Computed values

2H-WSe2; r²SCAN+rVV10+SOC; cell volume per atom 20.7 Å3/atom; vs experiment: volume = 20.26 Å³/atom (diffraction)
Ga3PAs2 (#156), at 4 gigapascals; LDA; reciprocal of the direction-averaged inverse hole effective mass 0.140 mₑ
TiWO5 (titanium tungsten oxide) (#6), at 5 gigapascals; r²SCAN; cell volume per atom 11.6 Å3/atom
Ni-Pd-In compound Ni2PdIn3 (#65), +3% (001) biaxial strain; LDA (VWN); density of states N(E) averaged over approximately EF ± 0.2 eV 0.553 states/eV per atom
MgZn3O4 (magnesium zinc oxide) (#38), -1.2% (010) biaxial strain; PBE+D3(BJ); cell volume per atom 12.5 Å3/atom
Rb2CaH2Cl2 (#123); r²SCAN+rVV10; electron effective mass m* 0.90 mₑ
Al4TeSe2S (#156); PBE+D3(BJ); formation energy -0.59 eV/atom
InAlO3 (indium aluminum oxide) (#161), +2.25% biaxial (0001) strain at constant perpendicular cell length; SevenNet-0 (machine-learned potential); E_strained − E_unstrained 14.73 meV per atom; mean in-plane stress σ∥ (positive = tensile) 9.444 GPa
ZnO (P42/mnm); vdW-DF2; softest optical mode frequency at q = 0 (negative if unstable) 51.77 1/cm
Ag-Cu compound AgCu (#123); PET-OMAD-S (machine-learned potential) (remark: without LO-TO splitting); highest Γ-point phonon frequency 209 1/cm
InGa2PBi2 (#119), -1.5% (001) biaxial strain; PET-OMAD-S (machine-learned potential); E_strained − E_unstrained 2.179 meV per atom; mean in-plane stress σ∥ (positive = tensile) -0.805 GPa
GeSi3 (#156), uniaxial strain ∥ [0001]: -1.6%; GGA-PBE; a 3.912 angstrom; lattice parameter c 6.343 angstrom; theoretical density 3.099 g cm⁻³; mean distance to the closest neighbouring atom 2.375 angstrom; minimum distance from Si to its nearest neighbors 2.359 angstrom; longest Si–X distance (X = first-shell neighbor) 2.417 angstrom
Fe-Co-Ni compound Fe3Co2Ni (#123); GGA-PBE; a 2.883 angstrom; lattice parameter c 8.360 angstrom; theoretical density 8.220 g cm⁻³; mean distance to the closest neighbouring atom 2.464 angstrom; minimum distance from Ni to its nearest neighbors 2.470 angstrom; longest Ni–X distance (X = first-shell neighbor) 2.883 angstrom
Ru-Ni-Al compound RuNiAl3 (#107), +1% (110) biaxial strain; GGA-PBE; perpendicular strain ε⊥ along the (110) normal -0.634 %
PdSTe (#156), at the lattice parameters of HfSTe; PBE+D3(BJ); density of states N(E) averaged over approximately EF ± 0.2 eV 0.343 states/eV per atom; average vF 2.764 10⁵ m/s; free-carrier plasma energy averaged over all directions 1.542 eV; ab-plane unscreened plasma frequency 1.519 eV; Drude plasma energy ħω_p along the c axis 1.586 eV; ρ × λ (directional average) 59.45 10⁻¹⁶ Ω m²
Y-Ni-Bi compound YNiBi (#216), at the lattice parameters of YPtBi; BLYP; net spin moment 0.00 μB per atom
ZrGeSiO6 (P2), at 5 GPa; GGA-PBE; longest Ge–X distance (X = first-shell neighbor) 1.734 angstrom; volume change -5.259 %
MoNbS4 (molybdenum niobium sulfide) (#187); LDA; elastic stiffness coefficient c33 74.20 GPa; elastic stiffness coefficient c44 15.69 GPa; νH 0.252
Pd-Au-In-Sn compound Pd2Au3In2Sn3 (#10); PET-OMat-S (machine-learned potential) (remark: doubtful: it relaxed to a cell whose proportions differ from the given one's by over 8%); softest optical mode frequency at q = 0 (negative if unstable) 12.99 1/cm
HgVAl4Se8 (mercury vanadium aluminum selenide) (#216); GGA-PBEsol; theoretical density 5.320 g cm⁻³; mean distance to the closest neighbouring atom 2.528 angstrom; a 10.74 angstrom; avg. NN distance at the V site (4 neighbors) 2.487 angstrom
Mg3Zn2O5 (magnesium zinc oxide) (#166), at 8 gigapascals; PBE+U; electron effective mass m* 0.34 mₑ
NbO2 (niobium oxide) (#88), uniaxial strain ∥ [001]: -2.4%; LAK; calculated band-gap energy 0.58 eV; vs experiment: NbO2 (distorted rutile, body-centred tetragonal, I41/a): band gap = 0.85 eV (film, optical absorption)
GeSb2Te4 (#166); r²SCAN+rVV10; formation energy 0.03 eV/atom; vs experiment: formation enthalpy = -79.14 kJ/mol, or -0.1172 eV/atom (layered tetradymite-like, 298 K, silver-saturated, extrapolated from 455-505 K, EMF of galvanic cells)
In3GaN4 (indium gallium nitride) (#6); PET-MAD-S 1.6 (machine-learned potential); softest optical mode frequency at q = 0 (negative if unstable) 87.25 1/cm